Simulation summary

1. ordered Cs0.75Rb0.25Au in Pm-3m, no. 221: HSE06 unit-cell edge length a 7.394 Å, volumetric mass density 5.225 g/cm3, average nearest-neighbor distance 3.697 Å
2. Ca1 F6 He2 Ti1 in Fm-3m, no. 225: MS2 theoretical smallest valence-to-conduction band gap at the same k-point 5.411 eV
3. Al1 Co2 Ge2 in P-3m1, no. 164: vdW-DF2 (remark: without LO-TO splitting) ω_max(Γ) 289 cm⁻¹
4. Cu1 In1 Mg2 Se4 in Cm, no. 8: r²SCAN (remark: doubtful: the gap is so narrow that the bands may be inverted) directionally averaged hole effective mass (harmonic mean) 0.291 m_e
5. Cu2 Ge1 O6 Sn1 in Pmm2, no. 25: r²SCAN+D3(BJ) (remark: not the ground state) volumetric mass density 5.793 g/cm3, average nearest-neighbor distance 1.878 Å, unit-cell edge length a 3.039 Å, average distance d_avg from Ge to the 4 nearest atoms 1.771 Å, average distance d_avg from Sn to the 4 nearest atoms 1.954 Å
6. Cl1 K2 O1 Rb1 in P4/mbm, no. 127: LDA cell volume per atom 25.1 Å^3/atom
7. MgSc4C2S in P-6m2: PET-OMat-S (machine-learned potential) enthalpy of formation -0.86 eV/atom
8. AgAlO2 (silver aluminate) in Pna21, no. 33, +4.5% uniaxial strain along [001]: mBEEF strain-induced change in total energy 10.49 meV per atom, uniaxial normal stress (compression negative) 6.025 GPa
9. Pd4PtAg4 in I4/mmm, +1% uniaxial strain along [001]: PBEsol (remark: without LO-TO splitting) ω_max(Γ) 186 cm⁻¹
10. K2 Li2 Se1 Te1 in P4mm, no. 99, -2.4% uniaxial strain along [110]: r²SCAN strain-induced change in total energy 2.162 meV per atom, uniaxial normal stress (compression negative) -1.082 GPa
11. Cu1 P1 Sr1 in P63/mmc, no. 194: HSEsol min. optical phonon freq. at Γ (imag. as negative) 101.3 cm⁻¹
12. In1 Mg1 Pt1 in I4mm, no. 107: r²SCAN unit-cell edge length a 3.477 Å, cell parameter along the c axis 8.875 Å, volumetric mass density 10.35 g/cm3, average nearest-neighbor distance 2.795 Å
13. Mo1 Te4 V1 in P-6m2, no. 187, -3% uniaxial strain along [1-100]: B3LYP net magnetic moment μ 0.17 μB per atom
14. Ag1 Cr2 O8 Sc1 in I-4m2, no. 119: mBJ directionally averaged hole effective mass (harmonic mean) 2.716 m_e
15. In1 S4 Te1 Tl1 in I-4, no. 82: AFQMC E_coh 3.027 eV/atom
16. CuC2N3 (copper(I) dicyanamide) in Cmcm, no. 63: HSE06+BSE ground-state direct-exciton binding energy 0.794 eV, optical gap (lowest bright exciton) 3.285 eV, index of refraction at 589 nm (excitons included) 2.258
17. Al4 Mg1 Sr1 in Cmmm, no. 65: BEEF-vdW average DOS within approximately ±0.4 eV of the Fermi level 0.474 states/eV per atom
18. Heusler NbCo2Al, +1.5% shear strain between [001] and [110]: r²SCAN average DOS within approximately ±0.2 eV of the Fermi level 0.211 states/eV per atom, average Fermi velocity 4.532 10⁵ m/s, spin polarization P close to the Fermi level 99.97 %, maximum spin magnetic moment on a single atom 1.188 Bohr magnetons, strain-induced change in total energy 1.236 meV per atom, τ 2.020 GPa; vs experiment: unstrained NbCo2Al (Fm-3m): ordered moment 0.67 μB (for Co)
19. B1 barium oxide, +1% biaxial strain in the (110) plane: DD-r²SCANH theoretical energy gap 4.18 eV; vs experiment: unstrained BaO (rocksalt, Fm-3m): band gap 4.0 eV
20. K1 Rh1 S2 in R-3m, no. 166: PET-MAD-S 1.6 (machine-learned potential) cell volume per atom 19.9 Å^3/atom
21. CaLaCu4 in Imm2: r²SCAN (remark: without LO-TO splitting) ω_max(Γ) 194 cm⁻¹
22. Cd1 Zr5 in Cmmm, no. 65: PET-OMat-S (machine-learned potential) cell volume per atom 22.7 Å^3/atom
23. Ba1 La1 Si2 Zn2 in P-3m1, no. 164, +2% biaxial strain in the (0001) plane: sX-LDA theoretical energy gap 0.00 eV
24. Al1 Ir1 Ta1 Ti1 in F-43m, no. 216: PBEsol (remark: not the ground state) second-order elastic constant C12 163.3 GPa, second-order elastic constant C44 112.2 GPa, maximum spin magnetic moment on a single atom 1.395 Bohr magnetons, polycrystalline Poisson's ratio ν (Hill average) 0.318, longitudinal sound speed in the polycrystalline material 5.034 km/s, transverse sound velocity vt of the polycrystalline aggregate 2.601 km/s
25. Pd1 Ti4 Zn1 in Cmmm, no. 65: r²SCAN volumetric mass density 6.261 g/cm3, average nearest-neighbor distance 2.781 Å, unit-cell edge length a 4.148 Å, unit cell dimension b 11.20 Å, cell parameter along the c axis 4.149 Å, average Zn-site bond length (12 nearest neighbors) 2.832 Å
26. PbO (lead(II) oxide) in I4/m, no. 87: LDA cell volume per atom 21.0 Å^3/atom; vs experiment: PbO (P4/nmm): volume 19.83 Å³/atom (295 K, diffraction)
27. V1 W3 in Fm-3m, no. 225: PBEsol+DMFT largest paramagnetic-state d-shell local moment at long times 0.089 Bohr magnetons, maximum equal-time d-shell moment 1.786 Bohr magnetons, mass enhancement m*/m 1.064
28. Cd1 S4 Se2 Zn5 in P3m1, no. 156, at 2 GPa: PBEsol min. optical phonon freq. at Γ (imag. as negative) 29.54 cm⁻¹, mean electronic dielectric constant ε∞ 6.564, zero-frequency electronic refractive index (directional average) 2.562, ne − no 0.012
29. NaCd2GaSe3S in Cm: PET-MAD-S 1.6 (machine-learned potential) bulk modulus B 42 GPa
30. TiSn3Te7S in Pm: HSE06 theoretical energy gap 0.00 eV
31. Hf1 In1 Pd2 in Fm-3m, no. 225: r²SCAN+SOC theoretical energy gap 0.00 eV; vs experiment: band gap 0 eV (Heusler, a metal, no gap)
32. Zn3Al2Te6 in R3: PBEsol directionally averaged hole effective mass (harmonic mean) 0.597 m_e, isotropic shear modulus μ (Hill approximation) 20.20 GPa, polycrystalline Young's modulus (Hill) 51.04 GPa, second-order elastic constant C11 61.72 GPa, second-order elastic constant C12 23.91 GPa